Simulation summary

Calculations on a (010) slab of orthorhombic Rb2PdO2 [No. 71] (t_film = 12.3 Å) with LDA yield a theoretical smallest direct gap of 0.779 eV.
With HSE06, we obtain for a (110) slab of cubic Sr2AgBi [No. 225] (t_film = 11.2 Å) a theoretical smallest direct gap of 0.526 eV.
With HISS, we obtain for a (100) slab of orthorhombic ZnP2 (zinc diphosphide) [No. 33] (t_film = 4.6 Å) a theoretical smallest direct gap of 2.851 eV. In the lab, bulk ZnP2 (P41212) shows a smallest direct gap of 2.46 eV (optical spectra).
With TASK, we obtain for a (10-10) slab of trigonal Sr2MgS3 [No. 164] (t_film = 7.0 Å) a theoretical smallest direct gap of 4.040 eV.
Calculations on a (100) slab of orthorhombic Cd4ZnS5 [No. 44] (t_film = 8.1 Å) with HSE06 yield a theoretical smallest direct gap of 2.796 eV.
Calculations on a (100) slab of orthorhombic Cs2PdS2 [No. 36] (t_film = 7.4 Å) with HSE12+SOC yield a theoretical smallest direct gap of 1.834 eV.
Calculations on a (100) slab of monoclinic Ca3Ag2F8 [No. 10] (t_film = 13.3 Å) with HSE03+SOC yield a theoretical smallest direct gap of 3.540 eV.
With HSE06, we obtain for a (100) slab of tetragonal Pb2SeTe [No. 141] (t_film = 9.4 Å) a theoretical smallest direct gap of 1.045 eV. Experiment gives bulk PbSe0.5Te0.5 (alloy, Fm-3m) a band gap of 0.3 eV (300 K, optical gap).
Calculations on monoclinic WO2Cl2 (tungsten dichloride dioxide) [No. 9] with rVV10 yield a theoretical smallest direct gap of 2.006 eV. In the lab, it shows a band gap of 2.8 eV (UV-vis diffuse reflectance).
Calculations on Ca3SeC3 [P-6m2] with PBEsol yield a theoretical smallest direct gap of 1.913 eV.
Calculations on a (11-20) slab of trigonal In2Al2P3As [No. 156] (t_film = 6.1 Å) with HSE06 yield a theoretical smallest direct gap of 1.893 eV.
With HSE06@PBE, we obtain for a (11-20) slab of hexagonal lanthanum oxysulfide [No. 164] (t_film = 4.0 Å) a theoretical smallest direct gap of 4.108 eV.
Calculations on rhombohedral Ba2AuO2Br [No. 166] with r2SCAN yield a theoretical smallest direct gap of 2.589 eV.
With HSE12s, we obtain for wolframite-type scandium niobate a theoretical smallest direct gap of 5.546 eV. Experimentally, ScNbO4 (P2/c) has a band gap of 4.8 eV (monoclinic wolframite-type, powder, UV-vis diffuse reflectance).
Calculations on ZrPbO4 [I41md] with r2SCAN yield a theoretical smallest direct gap of 1.260 eV.
With LDA, we obtain for the (001) surface of Ba3SnCl2 [Immm] (13.7 Å film) (remark: doubtful: the gap is so narrow that the bands may be crossed or inverted) a theoretical smallest direct gap of 0.133 eV.